First-principles data

We ran Stillinger-Weber (force field) on CdSe (R3m) (-2% uniaxial strain along [1-100]) and found that its lowest ω_opt(Γ) (< 0 if imaginary) is 40.85 1/cm.
We ran DFT-PBEsol on CaNiSi3 (I4mm) and found that its E_form is -0.57 eV atom⁻¹.
We ran r²SCAN+SOC on Y2Rh2Sb (Immm) and found that its E_form is -0.99 eV atom⁻¹.
We ran DFT-HSE06 on TbAgTe2 (P-421m) (at 1.5 GPa) and found that its highest spin magnetic moment among all atomic sites is 6.027 μ_B.
When CdZnMg2Se4 (Cm, no. 8) ((010) in-plane biaxial strain of +3%) is calculated with DFT-r2SCAN, the ΔE vs. the undeformed cell is 13.18 meV atom⁻¹ and the average in-plane normal stress (+ tensile, − compressive) is 2.686 GPa.
We ran SevenNet-l3i5 (machine-learned potential) on Mn3Ir3CrV (P-6m2, no. 187) and found that its lowest ω_opt(Γ) (< 0 if imaginary) is -34.52 1/cm.
When Ge4SF6 (R3, no. 146) is calculated with r²SCAN+D3(BJ), the directionally averaged hole effective mass (harmonic mean) is 1.289 mₑ.
We ran DFT (LDA) on AgPtScMg (F-43m, no. 216) and found that its average DOS within approximately ±0.2 eV of the Fermi level is 0.550 states/eV per atom and its avg. Fermi velocity v_F is 6.303 10⁵ m/s.
When RhLa2Se (R-3m, no. 166) is calculated with DFT-PBEsol, the elastic stiffness coefficient c13 is 56.18 GPa, the elastic stiffness coefficient c33 is 117.5 GPa, the elastic stiffness coefficient c44 is 34.11 GPa, the Drude ħω_p (rms average over x, y and z) is 3.729 eV, the intraband plasma frequency ω_p (E ∥ ab) is 3.582 eV and the bare c-axis plasma frequency ω_p,c is 4.005 eV.
We ran DFT-r2SCAN on ZnNi2Y (R-3m, no. 166) and found that its E_form is -0.37 eV atom⁻¹.
When Ta2LuGe2 (I4/mmm, no. 139) is calculated with SCAN (remark: doubtful: it includes the strain energy of another functional's geometry), the E_form is -0.54 eV atom⁻¹.
When Ni2Pt2Fe (C2/m, no. 12) is calculated with DFT (LDA), the average DOS within approximately ±0.4 eV of the Fermi level is 1.341 states/eV per atom, the DOS spin polarization near E_F is -34.04 % and the highest spin magnetic moment among all atomic sites is 2.632 μ_B.
When In2TeS4 (C2/m, no. 12) is calculated with rev-vdW-DF2, the CBM effective mass is 0.30 mₑ.
We ran DFT-r2SCAN on ordered GeS0.8Se0.2 (C2/m, no. 12) and found that its volume per atom is 20.2 A^3/atom.
We ran DFT (LDA) on AlInNa2S4 (I-4, no. 82) and found that its volume per atom is 23.3 A^3/atom.
We ran r²SCAN+SOC on InLaSiGe (P3m1, no. 156) and found that its E_form is -0.51 eV atom⁻¹.
In the lab, unstrained MoP (P-6m2) shows a volume of 14.35 Å³/atom (diffraction). We ran OFR2 on hexagonal MoP (+2.4% uniaxial strain parallel to [1-100]) and found that its volume per atom is 14.5 A^3/atom.
We ran PET-OMAD-S+D3(BJ) (machine-learned potential) on MgBe4S2Se3 (R3m) and found that its lowest ω_opt(Γ) (< 0 if imaginary) is 11.28 1/cm.
We ran SevenNet-l3i5 (machine-learned potential) on Mg2GeSiAs4 (I-4, no. 82) and found that its compression modulus is 58 GPa.
When Ag2La2Ca2SeS5 (Cm, no. 8) is calculated with DFT-HSE06, the theoretical VBM–CBM gap is 1.75 eV.
We ran DFT-PBEsol on SnTaZr2 (Cmcm, no. 63) and found that its volume per atom is 20.4 A^3/atom.
We ran DFT-r2SCAN on Sn2Ru6Zr3Ge (Immm, no. 71) and found that its maximum phonon frequency at Γ (simulation cell) is 248.3 1/cm and its ZrRu2Sn–ZrRu2Ge mixing energy (Fm-3m endmembers as reference) is 10.37 meV atom⁻¹.
When ScPdAg (I4mm) (on the lattice of ScAuAg) is calculated with HISS, the theoretical VBM–CBM gap is 0.00 eV.
We ran DFT-r2SCAN on zinc-blende InP (F-43m, no. 216) ((110) in-plane biaxial strain of +2%) and found that its ΔE vs. the undeformed cell is 8.530 meV atom⁻¹ and its average in-plane normal stress (+ tensile, − compressive) is 2.606 GPa.
When TaTiSi2As2 (P4mm) is calculated with PET-OMAD-S (machine-learned potential), the lowest ω_opt(Γ) (< 0 if imaginary) is 113.2 1/cm.
When SrMg2Zn2 (I4/mmm) is calculated with PET-MAD-S 1.6 (machine-learned potential), the compression modulus is 37 GPa.
We ran optB88-vdW on Ba2TeI2 (R-3m) and found that its E_form is -2.05 eV atom⁻¹.
We ran DFT-r2SCAN on Fe2Ca2OS2F2 (I4/mmm, no. 139) (remark: doubtful: the run may have ended in a false, metastable or unconverged electronic or spin state) and found that its average DOS within approximately ±0.2 eV of the Fermi level is 0.243 states/eV per atom and its DOS spin polarization near E_F is -99.46 %.
We ran DFT-r2SCAN on SnHfTi2 (Cmcm, no. 63) (fixed Ti2TaSn cell) and found that its electron-phonon coupling strength λ is 0.295 and its electron mean free path (EMFP) at room temperature is 5.918 nm.
We ran DFT-r2SCAN on In2Au2TeSe3 (C2, no. 5) and found that its CBM effective mass is 0.28 mₑ.
We ran DFT-HSE06 on Al2Cu2NiRhZr2 (P-4m2, no. 115) and found that its theoretical VBM–CBM gap is 0.00 eV.
When AsPO2F6 (P-1) (at 8 GPa) is calculated with r²SCAN+D3(BJ), the volume per atom is 10.3 A^3/atom.